* Pt3Cu in P4/mmm: EAM (force field) volume 14 Å³/atom
* La2Zn2Al4SiGe in Amm2: PBEsol+SOC calculated bandgap 0.0 eV
* RbCrF6 in R-3, under biaxial strain of -3.6% in the (0001) plane, other dimensions fixed: DFT (r2SCAN) maximum local spin moment 0.907 Bohr magnetons, strain energy Es 7.284 meV atom⁻¹, mean in-plane stress (negative in compression) -2.526 GPa
* La3RuZn2 in P4/mmm, (001) biaxial strain, ε = -0.8%: hybrid DFT (HSE06) calculated bandgap 0.0 eV
* ScGe2SbSe2S3 in Cm: r2SCAN+rVV10 (remark: doubtful) directional harmonic mean hole mass ⟨1/mh*⟩⁻¹ 0.211 m_e
* Cd2Zn4S3Se3 in P3m1, (10-10) biaxial strain, ε = +0.5%: hybrid DFT (HSE06) min. optical phonon freq. at Γ (imag. as negative) 29.12 cm-1
* Li2SnGeTe4 in Fmm2: DFT (r2SCAN) mass density 4.671 g cm⁻³, mean NN distance 2.694 angstrom, a-axis length 8.508 angstrom, b 10.39 angstrom, c 11.52 angstrom, average distance from the Li site to its 4 nearest neighbors 2.795 angstrom
* Hf3Si2 in P4/mbm, (110) biaxial strain, ε = -1%: DFT (r2SCAN) min. optical phonon freq. at Γ (imag. as negative) 101.0 cm-1
* PbPtS3Se in C2/m: DFT (r2SCAN) (remark: without LO-TO splitting) highest optical phonon frequency at Γ 323 cm-1
* antiperovskite Cr3PtN: DFT (r2SCAN) a-axis length 3.807 angstrom, mass density 10.98 g cm⁻³, mean NN distance 2.061 angstrom, mean nearest-neighbour (NN) distance of chromium for a coordination number of 2 1.904 angstrom [observed: a = 3.879 Å (experimental column of Table 9.1)]
* Ti2InC MAX phase: r2SCAN+SOC density of states within about 0.2 eV of the Fermi energy 0.293 states/eV per atom
* Ca3S2Se in P-3m1, (10-10) biaxial strain, ε = -2.4%: r2SCANh calculated bandgap 3.0 eV
* Ru3Pd3Ge2Si in Amm2: MACE-MPA-0 (machine-learned potential) (remark: doubtful: it relaxed to a cell whose proportions differ from the given one's by over 8%) E_form -0.3 eV/atom
* cubic Laves phase TiCo2, (110) biaxial strain, ε = +3%: MEAM (force field) min. optical phonon freq. at Γ (imag. as negative) 85.24 cm-1
* CaScS2 in P4/mmm: DFT-PBEsol density of states within about 0.2 eV of the Fermi energy 0.341 states/eV per atom, avg. Fermi velocity vF 6.447 10⁵ m/s, Voigt–Reuss–Hill shear modulus 56.41 GPa, Hill-averaged Young's modulus 137.8 GPa, C11 151.2 GPa, C12 76.06 GPa
* Sn7Se2Te5 in C2/m: PET-OMAD-S (machine-learned potential) volume 30 Å³/atom